First-principles data

Q: What does SG4 give for GaAlAsSb in Pmc21 (remark: doubtful: the gap is so narrow that the bands may be crossed or inverted)?
A: The calculated direct band gap is 0.143 eV.

Task: estimate the HSE06+D3(BJ) result for tetragonal Bi4Ge3O12 (BGO) in I4/mmm, No. 139.
Answer: calculated direct band gap 3.399 eV
Experimentally, Bi4Ge3O12 (eulytite, I-43d) has a band gap of 4.1 eV (298 K, approximate value).

Q: What does WC give for tetragonal NaLaTi2O6 (sodium lanthanum titanate) in P4/mmm, No. 123 (in the unit cell of NaLaZr2O6)?
A: The calculated direct band gap is 1.852 eV.

Task: estimate the DFT (r2SCAN) result for double perovskite strontium yttrium tantalate.
Answer: calculated direct band gap 4.425 eV
Measurements on it find a band gap of 4.7 eV (powder, diffuse reflectance).

Q: What does DFT (LDA) give for tetragonal CsBe4As3 in P4/mmm, No. 123?
A: The calculated direct band gap is 0.697 eV.

Q: What does r2SCANh give for monoclinic ordered Mg0.5Cd0.25Hg0.25Se0.25Te0.75 in Pm, No. 6?
A: The calculated direct band gap is 1.924 eV.

Task: estimate the hybrid DFT (HSE06) result for monoclinic NaZrPO5 in C2/c, No. 15.
Answer: calculated direct band gap 5.915 eV and median energy of optical transitions 12.05 eV

Q: What does hybrid DFT (HSE06) give for orthorhombic AuRhGeS4 in Imma, No. 74 ((100)-plane biaxial strain: -0.75%)?
A: The calculated direct band gap is 1.524 eV, the strain energy E_s is 1.286 meV per atom and the average in-plane stress (tensile positive) is -1.429 GPa.

Task: estimate the hybrid DFT (HSE06) result for cubic Fr2TeCl6 in Fm-3m, No. 225.
Answer: calculated direct band gap 3.745 eV and median energy of optical transitions 9.017 eV

Task: estimate the evGW0@PBEsol result for YSiO in R-3m.
Answer: calculated direct band gap 1.492 eV and median energy of optical transitions 4.453 eV

Task: estimate the DFT (r2SCAN) result for monoclinic C6H7N3O3 in P21/c, No. 14 ((001)-plane biaxial strain: +1.6%).
Answer: calculated direct band gap 3.420 eV

Task: estimate the hybrid DFT (HSE06) result for monoclinic ordered Ga0.6Al0.4As0.8Sb0.2 in Cm, No. 8.
Answer: calculated direct band gap 1.533 eV

Task: estimate the RS-DDH result for trigonal TlNO2 (thallium(I) nitrite) in P3121, No. 152 ((0001)-plane biaxial strain: +1.2%).
Answer: calculated direct band gap 3.956 eV

Q: What does revM06 give for Cd4As3P5 in P1?
A: The calculated direct band gap is 3.521 eV.

Q: What does hybrid DFT (HSE06) give for Sc4Li4Te7Se in R3m?
A: The calculated direct band gap is 1.314 eV.

Q: What does hybrid DFT (HSE06) give for rhombohedral Sr3Al2O6 (tristrontium aluminate) in R-3c, No. 167?
A: The calculated direct band gap is 4.241 eV.
In experiments on Sr3Al2O6 (Pa-3), the band gap is 6.3 eV.

Task: estimate the HSE06+D3 result for triclinic Pb4H6Cl10Si4 in P-1, No. 2 (pressure: 1.5 GPa).
Answer: calculated direct band gap 2.951 eV

Q: What does hybrid DFT (HSE06) give for GeS2 in I-42d (-1% biaxial strain in the (100) plane)?
A: The calculated direct band gap is 3.895 eV, the directionally averaged hole effective mass (harmonic mean) is 0.652 m_e, the strain energy E_s is 0.935 meV per atom and the average in-plane stress (tensile positive) is -0.616 GPa.

Task: estimate the GW (G₀W₀@HSE06) result for monoclinic C10H10I4N2Pt in C2/m, No. 12.
Answer: calculated direct band gap 2.480 eV

Task: estimate the evGW0@r2SCAN result for triclinic C26H8I2F14N2O4 in P-1, No. 2.
Answer: calculated direct band gap 3.777 eV

Task: estimate the hybrid DFT (HSE06) result for Pb5Sn2Te7 in Immm.
Answer: calculated direct band gap 0.800 eV

Q: What does RS-DDH give for monoclinic TeSe3O8 in C2, No. 5?
A: The calculated direct band gap is 4.306 eV.

Q: What does DSH+SOC give for LiBi4Nb3O14 in C2/c (+1.5% shear strain between [001] and [010])?
A: The calculated direct band gap is 4.548 eV.
As measured, unstrained LiBi4Nb3O14 (C2/c) has a band gap of 3.0 eV (UV-visible spectra).

Q: What does GW (G₀W₀@HSE06) give for GeBiSe3 in R-3 (on the lattice of SiBiSe3)?
A: The calculated direct band gap is 1.375 eV.

Q: What does HSE03 give for a sheet of Pt2SSe3 (on the lattice of Ge2SSe3)?
A: The calculated direct band gap is 2.020 eV.

Task: estimate the HSE06+D3(BJ) result for monoclinic C16H6N4O4 in P21, No. 4 (pressure: 6 GPa) (remark: doubtful: the cell isn't fully relaxed).
Answer: calculated direct band gap 2.043 eV

Task: estimate the hybrid DFT (HSE06) result for zinc-blende aluminum nitride (pressure: 12 GPa).
Answer: calculated direct band gap 6.103 eV and directionally averaged hole effective mass (harmonic mean) 0.676 m_e
As measured, AlN (F-43m) has a smallest direct gap of 5.93 eV (film, spectroscopic ellipsometry).

Task: estimate the CAM-B3LYP result for triclinic C10H22 (decane) in P-1, No. 2 (pressure: 2 GPa).
Answer: calculated direct band gap 11.63 eV

Task: estimate the hybrid DFT (HSE06) result for tetragonal ordered Cd0.4Hg0.4Zn0.2Se in I-4m2, No. 119.
Answer: calculated direct band gap 0.784 eV

Q: What does r2SCAN-L give for rhombohedral Ag3CuSe2 in R32, No. 155 (remark: doubtful: the gap is so narrow that the bands may be crossed or inverted)?
A: The calculated direct band gap is 0.331 eV.

Q: What does GW (G₀W₀@HSE06) give for Ga2TeSe in Ima2 (+3% biaxial strain in the (001) plane)?
A: The calculated direct band gap is 0.844 eV.
When GaTe0.5Se0.5 (alloy, monoclinic, C2/m) is measured, the band gap is 1.8 eV (nanostructure, photoluminescence).

Q: What does DD-r2SCANH give for Mg6GeO8 in Fm-3m (-0.8% biaxial strain in the (001) plane)?
A: The calculated direct band gap is 8.105 eV.